Computed values

Ag5CuIn2 (space group Pmm2), +2% uniaxial strain along [010]
functional: DFT (PBE)
d_max from In to its first coordination shell: 3.014 Å
⟨ε⊥⟩: -0.779 %

Ga3PSb2 (space group I-4m2)
functional: r2SCAN meta-GGA
remark: doubtful: it includes the strain energy of another functional's geometry
formation energy from the elements: -0.26 eV per atom

NbPt3S6Se2 (space group P2/m), -2% biaxial strain in the (100) plane
functional: PBE+D3(BJ)
cell parameter a: 5.300 Å
unit-cell edge length b: 3.496 Å
lattice constant c: 11.95 Å
mass density: 7.718 g/cc
mean NN distance: 2.423 Å
smallest first-neighbour distance of niobium: 2.447 Å

geversite (platinum diantimonide)
functional: LDA (VWN)
electronic density of states near the Fermi level (within about 0.4 eV): 0.182 states/eV per atom

CsGaOS (space group Pmm2), on the lattice of CsInOS
functional: DFT (PBE)
remark: doubtful
electronic density of states near the Fermi level (within about 0.2 eV): 0.080 states/eV per atom

MnCoPd3Pt3 (space group Pmm2)
functional: DFT (PBEsol)
total magnetic moment per atom: 0.96 Bohr magnetons per atom

Hg2ZnTe3 (space group C2), -2% biaxial strain in the (100) plane
functional: PET-OMat-S (machine-learned potential)
lowest ω_opt(Γ) (< 0 if imaginary): 25.47 cm⁻¹

Mg3Cd3Cu2O8 (space group Pmm2)
functional: SevenNet-l3i5 (machine-learned potential)
remark: without LO-TO splitting
highest phonon wavenumber at q = 0 (without LO–TO splitting): 500 cm⁻¹

In2Ga2P3Sb (space group Amm2), +4.5% shear strain between [001] and [010]
functional: HSE06 hybrid DFT
remark: doubtful: the step to a band edge, which was taken from another method's bands, may not hold here
calculated Eg: 0.00 eV

perovskite KZnF3 (space group Pm-3m), -2.25% uniaxial strain along [001]
functional: DFT (PBE)
E_strain: 2.438 meV/atom
stress along the uniaxial loading direction (positive for tension): -2.359 GPa

W2SSe3 (space group P2/m), +1% biaxial strain in the (001) plane
functional: PBE+D3(BJ)
cell parameter a: 5.677 Å
unit-cell edge length b: 3.281 Å
lattice constant c: 12.61 Å
mass density: 9.001 g/cc
mean NN distance: 2.476 Å
smallest first-neighbour distance of sulfur: 2.411 Å

Sn2S3Se (space group P3m1), +1% biaxial strain in the (0001) plane, other dimensions held
functional: r2SCAN+D3(BJ)
calculated Eg: 0.99 eV

TiMoS3Te (space group P3m1)
functional: DFT-LDA
total magnetic moment per atom: 0.00 Bohr magnetons per atom

Mg5ZnO6 (space group C2/m), +2% biaxial strain in the (001) plane, other dimensions held
functional: DFT (PBE)
electron effective mass: 0.31 m0

ZrSnS3Te (space group P3m1), -1.5% biaxial strain in the (0001) plane
functional: DFT-LDA
mean atomic volume: 23.0 Å3/atom

YScAlN3 (space group Imm2), +2.4% uniaxial strain along [001]
functional: DFT-LDA
remark: doubtful: the gap is so narrow that the bands may be inverted
electron effective mass: 0.28 m0

PbSi11 (space group P3m1)
functional: DFT (PBEsol)
C44: 37.13 GPa
Poisson's ratio (Voigt–Reuss–Hill average): 0.286
vL (polycrystal): 6.429 km s⁻¹
isotropic aggregate VS: 3.522 km s⁻¹
Debye temperature from elastic constants: 421.9 K

Ag6Cl5I (space group Cmmm)
functional: PET-OMat-S (machine-learned potential)
lowest ω_opt(Γ) (< 0 if imaginary): 22.85 cm⁻¹

tricesium antimonide (space group Fm-3m), at 2 GPa
functional: r2SCAN+D3(BJ)-ATM
remark: without LO-TO splitting
highest phonon wavenumber at q = 0 (without LO–TO splitting): 92 cm⁻¹

GeBi2I2 (space group R-3m), +2.4% biaxial strain in the (0001) plane
functional: PBE+D3
remark: doubtful
electronic density of states near the Fermi level (within about 0.2 eV): 0.044 states/eV per atom

zinc-blende SnGe
functional: GFN1-xTB (tight binding)
arithmetic mean of the Voigt and Reuss shear moduli: 22.67 GPa
VRH Young's modulus: 60.93 GPa
total energy per atom referenced to the wurtzite (B4) structure: -18.58 meV/atom
Poisson's ratio (Voigt–Reuss–Hill average): 0.344
HV (empirical estimate): 3.423 GPa
vL (polycrystal): 4.117 km s⁻¹

K2La2SiC3O12 (space group Pm), +1.5% biaxial strain in the (001) plane
functional: DFT (PBEsol)
electron effective mass: 0.99 m0

cadmium monosulfide (space group P63/mmc)
functional: revPBE
calculated direct band gap: 0.561 eV
lab value: CdS (wurtzite, P63mc): band gap = 2.5 eV

4H-cadmium diiodide
functional: PET-MAD-S 1.6+D3(BJ) (machine-learned potential)
mean atomic volume: 35.6 Å3/atom
lab value: CdI2 (P3m1): volume = 35.47 Å³/atom (diffraction)

spinel trihafnium tetranitride
functional: r2SCAN+D3(BJ)
average electronic part of the relative permittivity: 8.026
static refractive index n(0) averaged over directions: 2.833
linear birefringence (e-ray index minus o-ray index): 0.000

tellurium (space group P3221)
functional: HSE06@PBE
calculated direct band gap: 1.217 eV
lab value: Te (trigonal, P3121): band gap = 0.32 eV (quoted from earlier literature)

wolframite-type ferrous tungstate, spins ferromagnetic
functional: DFT (PBEsol)
electronic density of states near the Fermi level (within about 0.4 eV): 0.478 states/eV per atom
spin polarisation in the vicinity of the Fermi level: -99.81 %
maximum spin magnetic moment on a single atom: 3.405 μ_B
lab value: FeWO4 (P2/c): ordered moment = 4.75 μB (for Fe, 30 K, neutron powder diffraction)

LuAg2 (space group I4/mmm)
functional: DFT (PBE)
formation energy from the elements: -0.32 eV per atom

PbHg4S5 (space group Imm2), +2% biaxial strain in the (100) plane
functional: LAK
calculated Eg: 1.03 eV

AgNS2 (space group Imm2), at 4 GPa
functional: r2SCAN+D3(BJ)
electronic density of states near the Fermi level (within about 0.2 eV): 0.400 states/eV per atom
mean magnitude of the group velocity on the Fermi surface: 4.962 10⁵ m/s

CdI2-type rhodium ditelluride
functional: DFT (PBEsol)
cell parameter a: 3.908 Å
lattice constant c: 5.299 Å
mass density: 8.486 g/cc
mean NN distance: 2.635 Å
smallest first-neighbour distance of rhodium: 2.635 Å
d_max from Rh to its first coordination shell: 2.635 Å
lab value: a = 3.92, c = 5.41 Å (CdI2 type, high-temperature), density = 8.26 g/cm³ (X-ray density)

elpasolite Rb2KFeF6
functional: revPBE
maximum spin magnetic moment on a single atom: 4.152 μ_B